Calculated properties

formula, space group, case, lab value, method, remark, mean atomic volume [Å³/atom]
MnGa4, Im-3m, -, -, DFT (r2SCAN), not the ground state, 17
InGa6N7, "R3m, rhombohedral", -, -, PET-OMat-S (machine-learned potential), -, 12
Gd2S3-type Y2O3, -, -1% uniaxial strain along [010], unstrained Y2O3 (Ia-3): volume = 14.87 Å³/atom (diffraction), DFT (PBEsol), -, 12
Sc2ZrIn, "P4/mmm, tetragonal", -, -, HSE12s, -, 23
hcp Cu, -, +1.5% biaxial strain in the (0001) plane, unstrained Cu (Fm-3m): volume = 11.81 Å³/atom (diffraction), GFN1-xTB (tight binding), -, 14
Ba2ZnF6, "I4/mmm, tetragonal", -, -, SevenNet-l3i5 (machine-learned potential), -, 16
TiVO4, I41md, +2% uniaxial strain along [100], -, DFT (r2SCAN), -, 10
Ac2Lu4O8IBr, I4/mmm, -, -, DFT (PBEsol), -, 18
CdMgO2, "I-42d, tetragonal", -, -, DFT (PBEsol), -, 14
PtSSe, "P3m1, trigonal", -1% uniaxial strain along [11-20], -, r2SCAN+D3(BJ), -, 20
Fe5Ni6Ge, "C2/m, monoclinic", -, -, MACE-MPA-0 (machine-learned potential), -, 12
Na2FeC5N6H4O3, "Pnnm, orthorhombic", -1% biaxial strain in the (001) plane, "unstrained Na2FeC5N6H4O3 (Pnnm): volume = 13.42 Å³/atom (11 K, diffraction)", MS1, -, 14
YBiTe, P4/nmm, -, -, rVV10, -, 31
Ti2CrCoPt2Al2, "F222, orthorhombic", -, -, DFT (PBEsol), -, 14
C16H6S6, "C2/c, monoclinic", at 3 GPa, "C16H6S6 (C2/c) at ambient pressure: volume = 12.73 Å³/atom (160 K, diffraction)", r2SCAN+D3(BJ), -, 11
TaWMo4CuIr, "Pmm2, orthorhombic", +1% biaxial strain in the (010) plane, -, MACE-MPA-0 (machine-learned potential), -, 16
TiMo3, Fm-3m, at 5 GPa, -, DFT (r2SCAN), -, 15
PtAl4Sn, "P4/mmm, tetragonal", -, -, PET-OMat-S (machine-learned potential), -, 20
Ti3Pd2PtGe2Si, "Amm2, orthorhombic", -, -, SevenNet-l3i5 (machine-learned potential), -, 16
Sc2PAlO6, R3, -, -, DFT (r2SCAN), -, 11
BaZrSn2O6, "P4mm, tetragonal", -, -, DFT (r2SCAN), -, 14
TaNiSi, "Pnma, orthorhombic", -, -, GAM, -, 13
Ca2CrP3, "P-1, triclinic", -1% biaxial strain in the (001) plane, -, hybrid DFT (HSE06), -, 20
K3NaAg2SbBi, "P1, triclinic", -, -, hybrid DFT (HSE06), -, 34
Li3PO4, "P-43m, cubic", -, Li3PO4 (Pnma): volume = 9.89 Å³/atom (diffraction), MACE-MPA-0 (machine-learned potential), -, 10
Ge5H10N2Te2, C2/c, at 6 GPa, -, r2SCAN+rVV10+SOC, -, 12
Zr2InN, P63/mmc, +0.5% uniaxial strain along [0001], -, HISS, -, 17
Cs2SnGeI6, "R3m, rhombohedral", -, -, DFT (PBEsol), -, 43
Al5PAs3Sb, "Imm2, orthorhombic", Imm2 order with 20% unlike pairs, -, PBEsol+D3(BJ), -, 23
Bi3S4, "R-3m, rhombohedral", +1.6% biaxial strain in the (0001) plane, -, rVV10, -, 27
NpSi3, "P4/mmm, tetragonal", -, -, DFT (r2SCAN), -, 16
GeH2ClI, "Pna21, orthorhombic", at 4 GPa, -, rVV10, -, 19